Computed values

InGaIrO6 (#163)
functional: DFT-r2SCAN
In c-axis RMS displacement at 298 K: 0.063 angstrom
root-mean-square displacement of indium perpendicular to the c axis at 298 K: 0.065 angstrom
Ga c-axis RMS displacement at 298 K: 0.081 angstrom
root-mean-square displacement of gallium perpendicular to the c axis at 298 K: 0.060 angstrom
Ir c-axis RMS displacement at 298 K: 0.060 angstrom
root-mean-square displacement of iridium perpendicular to the c axis at 298 K: 0.050 angstrom

Y2NiPdO6 (#14), calculated at 300 K
functional: r2SCAN+U
median phonon MFP for thermal transport: 36 nm
median v_g of heat-carrying phonons: 3.1 km/s
median relaxation time of heat-carrying phonons: 8.2 ps

AgZnGaF6 (#163)
functional: DFT-r2SCAN
high-frequency relative permittivity: 2.34
ε_0 − ε_∞: 3.86
refractive index: 1.53
birefringence: 0.028
reflectance R (hν < E_g): 0.044
high-frequency polarizability α_∞: 9.01 Å³ per formula unit

CdSnAsP (#9), hole carriers
functional: HSE06 + SOC
thermoelectric power (TEP) at 900 K with doping of 1e+18 per cubic centimetre: 547 uV/K
thermoelectric power (TEP) at 900 K with doping of 1e+19 per cubic centimetre: 439 uV/K
thermoelectric power (TEP) at 900 K with doping of 1e+20 per cubic centimetre: 256 uV/K
thermoelectric power (TEP) at 900 K with doping of 1e+21 per cubic centimetre: 111 uV/K

T′-praseodymium cuprate
functional: DFT-r2SCAN
remark: 4f levels left out
theoretical smallest valence-to-conduction band separation at the same k-point: 0.75 eV

CaSnF6 (#148), mobile electrons
functional: r2SCAN + SOC
thermoelectric power (TEP) at 900 K with doping of 1e+18 per cubic centimetre: -599 uV/K
thermoelectric power (TEP) at 900 K with doping of 1e+19 per cubic centimetre: -402 uV/K
thermoelectric power (TEP) at 900 K with doping of 1e+20 per cubic centimetre: -212 uV/K
thermoelectric power (TEP) at 900 K with doping of 1e+21 per cubic centimetre: -67 uV/K

Ga7BN8 (#8), mobile electrons
functional: r2SCAN + SOC
thermoelectric power (TEP) at 300 K with doping of 1e+18 per cubic centimetre: -305 uV/K
thermoelectric power (TEP) at 300 K with doping of 1e+19 per cubic centimetre: -129 uV/K
thermoelectric power (TEP) at 300 K with doping of 1e+20 per cubic centimetre: -35 uV/K

CoAuS2 (#194)
functional: r2SCAN + SOC
remark: The undoped crystal's own electrons and holes change the coefficient by 10 μV/K or more up to 10¹⁹ per cm³ at 600 K and up to 10²⁰ at 900 K, and the second set's often at heavier doping and lower temperature too. Those values, of which some even have their sign reversed, hang on the gap, and on giving electrons and holes the same relaxation time. r2SCAN usually makes a gap too narrow. HSE06 gives these bands a gap of 1.17 eV
σ_aa/τ at zero doping and T = 300 K: 0.00044 ×10¹⁸ per Ω m s
σ_aa/τ at zero doping and T = 600 K: 0.098 ×10¹⁸ per Ω m s
σ_aa/τ at zero doping and T = 900 K: 0.79 ×10¹⁸ per Ω m s
undoped electrical conductivity over relaxation time along the c axis at 300 K: 0.0011 ×10¹⁸ per Ω m s
undoped electrical conductivity over relaxation time along the c axis at 600 K: 0.25 ×10¹⁸ per Ω m s
undoped electrical conductivity over relaxation time along the c axis at 900 K: 1.9 ×10¹⁸ per Ω m s

B8O (#6), calculated at 600 K
functional: DFT-r2SCAN
median phonon MFP for thermal transport: 110 nm
median v_g of heat-carrying phonons: 7.9 km/s
median relaxation time of heat-carrying phonons: 11 ps

LBO (LiB3O5) (Pna21), holes
functional: HSE06 + SOC
remark: The holes are so heavy that they may hop rather than move in bands, which the calculation assumes
thermoelectric power (TEP) at 600 K with doping of 1e+18 per cubic centimetre: 766 uV/K
thermoelectric power (TEP) at 600 K with doping of 1e+19 per cubic centimetre: 568 uV/K
thermoelectric power (TEP) at 600 K with doping of 1e+20 per cubic centimetre: 370 uV/K
thermoelectric power (TEP) at 600 K with doping of 1e+21 per cubic centimetre: 176 uV/K

LaAgTeS (#166)
functional: r2SCAN+rVV10 and r2SCAN
frequency of the most intense IR-active phonon: 234 cm^-1
absolute infrared intensity of the most intense band: 757 km/mol
total intensity of the IR-active modes: 1386 km/mol
frequency of the highest polar LO mode: 282 cm^-1

Cs2Pd3S4 (Fmmm)
functional: r2SCAN+rVV10
volume per atom: 25.9 Å3/atom
measured: Cs2Pd3S4 (C2/m): volume 25.94 Å³/atom (diffraction)

germanium monoselenide (#166), mobile electrons
functional: r2SCAN + SOC
remark: The undoped crystal's own electrons and holes change the coefficient by 10 μV/K or more up to 10¹⁹ per cm³ at 300 K, up to 10²⁰ at 600 K and up to 10²⁰ at 900 K, and the second set's often at heavier doping and lower temperature too. Those values hang on the gap, and on giving electrons and holes the same relaxation time. r2SCAN usually makes a gap too narrow. HSE06 gives these bands a gap of 0.19 eV
thermoelectric power (TEP) at 600 K with doping of 1e+18 per cubic centimetre: -92 uV/K
thermoelectric power (TEP) at 600 K with doping of 1e+19 per cubic centimetre: -113 uV/K
thermoelectric power (TEP) at 600 K with doping of 1e+20 per cubic centimetre: -182 uV/K
thermoelectric power (TEP) at 600 K with doping of 1e+21 per cubic centimetre: -77 uV/K

CaV(BO3)2 (#2), calculated at 300 K
functional: r2SCAN+U
median phonon MFP for thermal transport: 19 nm
median v_g of heat-carrying phonons: 4.0 km/s
median relaxation time of heat-carrying phonons: 4.3 ps

LuYO2(O2) (#8)
functional: DFT-r2SCAN
highest linear electro-optical (Pockels) coefficient: 0.69 pm/V
max. electro-optic FOM (n³r): 5.74 pm/V
largest electro-optic n³r normalised to the permittivity along the field: 0.52 pm/V

wolframite indium orthotantalate, hole carriers
functional: HSE06 + SOC
thermoelectric power (TEP) at 900 K with doping of 1e+18 per cubic centimetre: 878 uV/K
thermoelectric power (TEP) at 900 K with doping of 1e+19 per cubic centimetre: 680 uV/K
thermoelectric power (TEP) at 900 K with doping of 1e+20 per cubic centimetre: 482 uV/K
thermoelectric power (TEP) at 900 K with doping of 1e+21 per cubic centimetre: 287 uV/K